Calculated properties

Calculations on RhAsSe (P21) with r²SCAN+rVV10 yield a formation energy from the elements of -0.67 eV/atom.

Calculations on TiRu2O6 (Cmmm) with DFT-r2SCAN yield a formation energy from the elements of -1.87 eV/atom.

With DFT-r2SCAN, we obtain for La23MoO24(O2)12 (Pm) a formation energy from the elements of -3.04 eV/atom.

With DFT-r2SCAN, we obtain for MgScGaTiO6 (P2/m) a formation energy from the elements of -3.05 eV/atom.

With r²SCAN+rVV10, we obtain for zirconium tungstate (ZrW2O8) (P-1) a formation energy from the elements of -2.64 eV/atom.

Calculations on Ba3Si4 (Cmcm) with DFT-r2SCAN yield a formation energy from the elements of -0.46 eV/atom. In the lab, Ba3Si4 (P42/mnm) shows a formation enthalpy of -355 kJ/mol (give or take 0.032, by Knudsen effusion).

Calculations on delafossite copper indium oxide (R-3m) with DFT-r2SCAN yield a formation energy from the elements of -1.33 eV/atom.

Calculations on Rb5Ti4O6F9 (P-3m1) with DFT-HSE06 yield a formation energy from the elements of -3.12 eV/atom.